Computed values

[DFT-PBE] Mg₂GeSiN₄ [Pc], +0.75% strain applied along the [010] axis: lattice constant a = 5.122 Å, lattice constant b = 5.469 Å, lattice constant c = 8.306 Å, density = 3.715 g/cm³, mean distance to the nearest neighbour = 1.855 Å, shortest distance from Mg to its first shell of neighbours = 2.072 Å
[DFT (LDA)] ilmenite-type MnGeO₃, -3.6% strain along [0001], no Poisson relaxation: largest spin moment on one atom = 4.316 μB; vs experimental value: MnGeO3 (R-3): ordered moment = 4.6 μB (for Mn, at 4.2 K, by neutron diffraction, on a powder)
[PET-MAD-S 1.6 (machine-learned potential)] Hg6Si2O7, sheet, +2.4% uniaxial strain along a shortest lattice vector, other dimensions held: energy relative to the unstrained cell = 1.995 meV/atom, uniaxial stress, positive in tension = 0.722 N/m
[DFT-PBEsol] CdFeTe₂ [P4̄m2], +2% equibiaxial strain in (001) (remark: doubtful): density of states within about 0.4 eV of the Fermi level = 0.729 states/eV per atom
[DFT-PBE] GaN [Fm-3m], on the lattice of ScN: shear modulus (Hill average) = 62.26 GPa, Young's modulus (Hill average) = 150.1 GPa, elastic constant C11 = 103.1 GPa, elastic constant C12 = 75.86 GPa, elastic constant C44 = 148.5 GPa, Poisson's ratio (Hill average) = 0.205; vs experimental value: unstrained GaN (P63mc): Young's modulus = 320 GPa, Poisson's ratio = 0.18 (single crystal, 298 K); unstrained GaN (wurtzite, P63mc): shear modulus = 121 GPa (single crystal, indentation)
[GLLB-SC] BeCdNCl [P3m1] (remark: doubtful): hole mass (harmonic mean over directions) = 0.615 m_e
[PBE0@PBE] In₈P₇As [R3], -3.6% strain applied along the [0001] axis (remark: doubtful: the step to a band edge, which was taken from another method's bands, may not hold here): calculated smallest direct gap = 0.460 eV
[DFT (LDA)] RbLaO₂ [R3̄m]: mean electron effective mass = 0.65 m_e
[PET-OMat-S (machine-learned potential)] MgCo₆Ga₆ [P6/mmm]: elastic constant C44 = 45.85 GPa
[WC] SnGe6Si [R3m], +2% biaxial strain in the (11-20) plane, other dimensions held: density of states within about 0.2 eV of the Fermi level = 0.044 states/eV per atom, energy relative to the unstrained cell = 9.251 meV/atom, mean in-plane stress, positive in tension = 2.786 GPa
[HSE06@PBE] MgCd₃Te₄ [P3m1], +1% strain applied along the [112̄0] axis: calculated band gap = 1.59 eV
[WC] HfTa₂MoC₄ [R3m], +3% strain along [11̄00], no Poisson relaxation: calculated band gap = 0.00 eV
[DFT-r2SCAN] KZnP [P6₃/mmc], -1% equibiaxial strain in (0001) (remark: without LO-TO splitting): highest zone-center phonon frequency = 349 cm-1
[B3LYP] CdI2-type HfS₂: calculated band gap = 2.21 eV; vs experimental value: band gap = 2.0 eV (1T layered)
[rev-vdW-DF2] Ge8SSe7 [Pm], +2.4% biaxial strain in the (001) plane: longest distance from S to its first shell of neighbours = 2.510 Å, strain normal to the (001) plane = -0.958 %
[DFT-PBE] W [Im-3m]: elastic constant C44 = 145.7 GPa, Poisson's ratio (Hill average) = 0.289, longitudinal speed of sound in a polycrystal = 5.163 km/s, transverse speed of sound in a polycrystal = 2.813 km/s, elastic Debye temperature = 369.9 K; vs experimental value: C44 = 151 GPa (bcc, single crystal, 298 K), Poisson's ratio = 0.28 (bulk), longitudinal speed of sound = 5410 m/s, transverse speed of sound = 2890 m/s (298 K, annealed), Debye temperature = 384 K (bcc, 0 K, from elastic constants)
[EAM (force field)] Ti2WAl9 [P4/mmm]: volume = 16.8 Å³/atom
[rev-vdW-DF2] Na₄H₃F [Pm3̄m]: hole mass (harmonic mean over directions) = 1.488 m_e
[DFT-PBEsol] Hf₃Co₃Ge₂Si [P6̄2m]: formation energy = -0.77 eV/atom
[DFT-r2SCAN] Ba2SnTiO6 [P4mm], +3% shear strain between [001] and [100]: calculated smallest direct gap = 3.466 eV
[rev-vdW-DF2] PtSiCSn [P3m1], at 3 GPa: density of states within about 0.2 eV of the Fermi level = 0.375 states/eV per atom
[MACE-MPA-0 (machine-learned potential)] Sr3GaNbO7 [I4mm]: bulk modulus = 96 GPa
[LDA (VWN)] Mn₃Ge [Pm3̄m] (remark: doubtful: it includes the strain energy of another functional's geometry): energy relative to the P63/mmc structure = 35.54 meV/atom
[rSCAN] Cu₃SbS₄ [I4̄3m], same cell size and shape as Na₃SbS₄ (remark: doubtful: the gap is so narrow that the bands may be inverted): mean electron effective mass = 0.17 m_e
[r²SCAN+rVV10] Pt₃SSe₄Te [Cm]: density of states within about 0.2 eV of the Fermi level = 0.410 states/eV per atom
[DFT-r2SCAN] Zn₃InScO₆ [R3m]: mean electron effective mass = 0.31 m_e
[DFT-PBEsol] AlF₃ [Pm3̄m], -2% equibiaxial strain in (001): energy relative to the unstrained cell = 10.66 meV/atom, mean in-plane stress, positive in tension = -7.659 GPa
[DFT-PBEsol] W6AlSiC4 [P-6m2], -2% uniaxial strain along [1-100]: density of states within about 0.4 eV of the Fermi level = 0.624 states/eV per atom, energy relative to the unstrained cell = 4.669 meV/atom, uniaxial stress, positive in tension = -5.850 GPa
[PET-OMat-S (machine-learned potential)] In2Ga3Al3N8 [Pm], Pm order with 43% unlike pairs: volume = 12.3 Å³/atom
[DFT-PBE] Ta₄Ru₂C₃N₃ [P6̄2m], same cell size and shape as Ta₄Nb₂C₃N₃ (remark: doubtful): density of states within about 0.4 eV of the Fermi level = 0.562 states/eV per atom
[r²SCAN+rVV10] NaH₄BO₄ [P2₁/c], P = 1 GPa: calculated smallest direct gap = 5.726 eV
[DFT-PBE] H₂TaNbO₆ [R3]: mean electron effective mass = 0.72 m_e